DFT results

monoclinic Rb2PbCd2S4 (rubidium lead cadmium sulfide) (C2/m) / LDA / computed band gap: 1.40 eV
rock salt lead(II) selenide (Fm-3m), ε_biax = +2.4% in the (110) plane, all other strains zero / HSE / computed band gap: 0.83 eV [observed: unstrained PbSe (Fm-3m): band gap 0.27 eV (powder, diffuse reflectance)]
foordite tin niobate, -3.6% uniaxial deformation along [100] / GGA-PBEsol / computed band gap: 1.66 eV [observed: unstrained SnNb2O6 (C2/c): band gap 2.4 eV]
rock-salt GaN (Fm-3m), +4.5% biaxial strain in the (110) plane, other dimensions held / HISS / computed band gap: 1.71 eV [observed: unstrained GaN (P63mc): band gap 3.4 eV (bulk)]
orthorhombic intermetallic Pd3Pt5Ag (Imm2) / HSE12s / computed band gap: 0.00 eV
monoclinic Cd2Sn2P3Sb (C2) / HSE / computed band gap: 0.76 eV
tetragonal KHgF (potassium mercury fluoride) (P4/nmm) / B3PW91 / computed band gap: 2.28 eV
rhombohedral CaLaAsTe (R3m), at the lattice parameters of CaLaAsSe / HSE / computed band gap: 1.01 eV
trigonal intermetallic La2AgIn3 (P3m1) / HISS / computed band gap: 0.00 eV
B1 yttrium mononitride, ε_biax = +1.5% in the (001) plane, all other strains zero / HISS / computed band gap: 1.60 eV [observed: unstrained YN (Fm-3m): band gap 1.5 eV]
rhombohedral ordered AlP0.25As0.75 (R3m), +2% isotropic strain within the (0001) plane / HSE / computed band gap: 2.03 eV
hexagonal WMoTiC3 (tungsten molybdenum titanium carbide) (P-6) / GGA-PBEsol / computed band gap: 0.00 eV
tetragonal intermetallic V2Pd (P4/nmm), under an applied pressure of 6 GPa / HSE / computed band gap: 0.00 eV
trigonal Al3As2Sb (P3m1), -1% isotropic strain within the (0001) plane / WC / computed band gap: 0.55 eV
AlB2-type BaGa2 (P6/mmm) / HSEsol+SOC / computed band gap: 0.00 eV
orthorhombic TlInZnSiTe4 (I222) / HSE / computed band gap: 0.58 eV
orthorhombic Al3GaSb2Bi2 (Fmm2) / HSE / computed band gap: 0.75 eV
Hf2Ru3Sn (P-3m1) / LAK / computed band gap: 0.72 eV
hexagonal intermetallic VIr3 (P63/mmc) / vdW-DF3-opt2 / computed band gap: 0.00 eV
thortveitite-type YDS / DSH / computed band gap: 8.55 eV
Ti2Pt2SnSi (R3m) / HSE / computed band gap: 1.37 eV
tetragonal ordered Mg0.25Zn0.75S (P-4m2) / PBE0 / computed band gap: 4.28 eV [observed: Mg0.25Zn0.75S (alloy, P63mc): band gap 3.95 eV (film, 300 K, optical transmission)]
In4RhCu (I422) / HSE / computed band gap: 0.00 eV
Cd5S3Te2 (I-4m2), -2.25% uniaxial strain along [001], other dimensions held / LAK / computed band gap: 1.24 eV [observed: CdS0.6Te0.4 (alloy): optical gap 1.54 eV (film, direct allowed transition, Tauc plot)]
ZnHgSeTe (P3m1), +3% biaxial strain in the (001) plane / B1WC / computed band gap: 0.24 eV
hexagonal Sr2FeAuP2 (strontium iron gold phosphide) (P-6m2) / HISS (remark: not the ground state; doubtful: the run may have ended in a false, metastable or unconverged electronic or spin state) / computed band gap: 0.00 eV
orthorhombic ordered Ba0.75Ca0.25Te (Cmmm) / DD-RSH-CAM+SOC / computed band gap: 2.33 eV
orthorhombic SrSnO3 (strontium stannate) (Imma) / HSE / computed band gap: 3.49 eV [observed: SrSnO3 (Pnma): optical gap 3.88 eV (298 K, direct allowed transition, undoped, UV-visible absorption)]
tetragonal Pb3S2Se (I4/mmm), under an applied pressure of 4 GPa / HSE12 / computed band gap: 0.69 eV
tetragonal NaAlSnO4 (sodium aluminum tin oxide) (I-4) / HSE / computed band gap: 4.66 eV
hexagonal NbC (niobium(IV) carbide) (P-62m) / GGA-PBEsol / computed band gap: 0.00 eV [observed: NbC (Fm-3m): band gap 0 eV (a metal, no gap)]
hexagonal TaGe2 (tantalum digermanide) (P6222), +1.5% shear, axes [0001] and [1-100] / HSEsol / computed band gap: 0.00 eV [observed: unstrained TaGe2 (C40, P6222): band gap 0 eV (a metal, no gap)]